First-principles data

Experimentally, Fe2C7O7S2 (Pnma) has a volume of 17.13 Å³/atom (diffraction). According to r²SCAN+rVV10, Fe2C7O7S2 [Pnma] has a volume of 15 Å³/atom. According to r²SCAN+rVV10, rhombohedral Na1 O1 Rb1 [R-3m] has a formation energy of -1.2 eV/atom. At the HSE06 level, tetragonal Ga1 Na1 O6 Si2 [P43212] shows a theoretical band gap of 6.2 eV. At the r²SCAN+rVV10 level, the neutral Ge vacancy (V_Ge) in rhombohedral ordered GeTe0.25Se0.75 [R3m] shows a change of the net moment by a vacancy of 0.00 μB. According to r2SCAN, monoclinic Al1 O4 V1 [C2/m] has a formation energy of -2.8 eV/atom. At the r²SCAN+U+rVV10 level, orthorhombic Co1 K1 Ni2 O4 [Cmmm] shows a largest atomic moment of 1.67 μB, a magnetisation of 0.00 T and a lead of parallel spins over the best other order of -82 meV per magnetic atom. Experimentally, BiCuS2 (Pnma) has a volume of 21.85 Å³/atom (diffraction). At the r²SCAN+rVV10 level, emplectite BiCuS2 shows a volume of 22 Å³/atom. At the r2SCAN level, the neutral Ba vacancy (V_Ba) in hexagonal Ba1 Pt1 Sb1 [P63/mmc] shows a change of the net moment by a vacancy of 1.03 μB. According to r2SCAN, orthorhombic Hg1 O12 Si6 [Cmc21] has a density of 3.05 g/cm³, an energy above competing phases of 23 meV/atom and a cohesive energy of 6.13 eV/atom. At the HSE06 level, Zn2PtO4 [Imma] shows a theoretical band gap of 2.3 eV. At the HSE06 level, tetragonal Ca1 K2 O4 Sn1 [I-4] shows a volume of 20 Å³/atom. At the r2SCAN level, orthorhombic La2 O6 W1 [Ccce] shows a bulk modulus of 105 GPa. At the r2SCAN level, the (111) surface of cubic Al1 Gd3 O1 [Pm-3m] shows a work function of 3.5 eV. At the r2SCAN level, the neutral O vacancy (V_O) in cubic Ge1 O6 Sr2 Ti1 [Fm-3m] shows a change of the net moment by a vacancy of 0.00 μB. At the r2SCAN level, trigonal Mg2 N2 Sr1 [P-3m1] shows a bulk modulus of 102 GPa. When CoP (Pnma) is measured, the volume is 11.66 Å³/atom (diffraction). At the r2SCAN level, MnP-type CoP shows a volume of 11 Å³/atom.